Simulation summary

crystal & space group & system & measured & method & remark & magnetic moment per atom [Bohr magnetons per atom] \\
\hline
MnRhNiSn & F-43m & +3% biaxial strain in the (111) plane, other dimensions held & unstrained MnRhNiSn (L2_1 Heusler, Fm-3m): saturation moment per atom 1.01 μB & DFT-PBEsol & - & 1.07 \\
NaVS2 & C2/m & - & - & DFT-r2SCAN & - & 0.00 \\
B₂Fe₃Ni & Cmcm & -2% biaxial strain parallel to (001) & - & DFT-PBEsol & - & 0.86 \\
Co₁₀NiPd & P3m1 & - & - & DFT-PBE & - & 1.46 \\
Fe₂O₆PbSr & P4/mmm & - & - & DFT-r2SCAN & - & 0.74 \\
K₄O₁₂V₅ & P3̄m1 & - & - & PBE+U & - & 0.24 \\
C15 Fe₂Zr & Fd3̄m & - & saturation moment per atom 1.047 μB (4.2 K, saturation magnetization) & DFT-PBEsol & - & 0.98 \\
F₆FeMnTl & C2/c & - & - & PBE+U & - & 0.00 \\
NiHfO3 & R-3 & on the lattice of NiTiO3 & - & AM05 & - & 0.40 \\
GdFe6Ag2Sn4 & P6/mmm & - & - & PBE+U & - & 0.46 \\
HfCo2 & Fd-3m & -1% biaxial strain in the (001) plane & - & DFT-PBEsol & doubtful & 0.16 \\
CaFe₄HgO₈ & R3m & - & - & rSCAN & - & 0.71 \\
O₄TiV & P4̄2₁m & - & - & DFT-r2SCAN & - & 0.17 \\
Ag₂MnN₂ & P3̄m1 & - & - & DFT-r2SCAN & - & 0.52 \\
Co₂Fe₃Ni₇ & Pmm2 & +3.6% biaxial strain parallel to (001) & - & MS2 & - & 1.43 \\
HfO₈V₂W & Cmmm & ferromagnetic (010) sheets with alternating magnetization & - & DFT (LDA) & - & 0.00 \\
Al₄Eu₆Pt₁₃ & Im3̄m & - & - & PBE+U & - & 1.83 \\
CoO₄SrY & Cmmm & ordered Amm2 structure with 67% unlike-atom pairs & - & PW91 & - & 0.04 \\
AlCoRu & Cmcm & +2% biaxial strain parallel to (001) & - & DFT-PBEsol & - & 0.67 \\
Ni₃P₈V₄ & P4̄m2 & - & - & DFT-PBE & - & 0.00 \\
BiFe & Cmcm & - & - & DFT-PBE & not the ground state & 0.00 \\
AgLiMnS₂ & I4̄m2 & in the unit cell of AgLiZnS₂ & - & DFT (LDA) & - & 0.85 \\
CoPtBr4 & - & sheet & - & DFT-PBEsol & - & 0.53 \\
CaO₄SrV & I4mm & - & - & revTPSS & - & 0.12 \\
Se₄TaV & P6̄m2 & +1.6% biaxial strain parallel to (0001) & - & DFT-PBEsol & - & 0.15 \\
Co₄NbW & F4̄3m & - & - & LAK & - & 1.34 \\
Mg4VN4 & P-43m & +2.4% biaxial strain in the (001) plane, other dimensions held & - & DFT (LDA) & - & 0.11 \\
Al₄Ni₄YZn₄ & I4/mmm & - & - & DFT-PBE & - & 0.00 \\
AlCoPtRu₂ & I4mm & - & - & DFT-PBEsol & doubtful & 0.35 \\
ordered CrZr₀.₅Ti₀.₅N₂ & Pmm2 & +1% uniaxial deformation along [010] & - & DFT-PBEsol & - & 0.54 \\
CrBr3 & R-3 & -1.5% uniaxial strain along [1-100], other dimensions held & unstrained CrBr3 (R-3): saturation moment per atom 0.75 μB (extrapolated to 0 K) & WC & - & 0.75 \\
Mn2STe & R-3m & +2.4% uniaxial strain along [0001], other dimensions held & - & DFT-PBEsol & - & 0.00 \\